evGW@r2SCAN run on titanium(IV) oxide [I-4, #82], in the GeO2 lattice finished: theoretical direct gap Eg,dir = 7.785 eV; vs experiment: unstrained TiO2 (anatase, I41/amd): smallest direct gap 3.98 eV (experiment quoted from earlier work)
SevenNet-0 (machine-learned potential) run on C38-type manganese aluminum germanide finished: volume per atom = 15.1 Å3/atom; vs experiment: volume 15.15 Å³/atom (diffraction)
HSE06 run on LuInO3 [Imma, #74] (remark: doubtful: two programs disagree under PBEsol) finished: ρ = 8.507 g/cm³; vs experiment: LuInO3 (P63cm): density 8.3 g/cm³
PET-MAD-S 1.6 (machine-learned potential) run on BaMg2CdGa [I4mm, #107] finished: c44 = 23.22 GPa, Hill-averaged Poisson ratio = 0.299, polycrystalline longitudinal sound velocity = 3.526 km/s, polycrystalline shear wave velocity = 1.887 km/s, Debye temperature (elastic) = 207.7 K
AM05 run on Hf3TiRh4Bi4 [P-43m, #215] (remark: doubtful) finished: static εr = 27.6
PBEsol run on Ti4TaCu3 [P4/mmm, #123] (remark: without LO-TO splitting) finished: highest optical phonon frequency at Γ = 237 1/cm
r²SCAN run on KSbTe2 [R-3m, #166] finished: ΔHf = -0.62 eV per atom
HSE06 run on ZnHfO3 [R3c, #161] finished: Debye temperature (elastic) = 469.4 K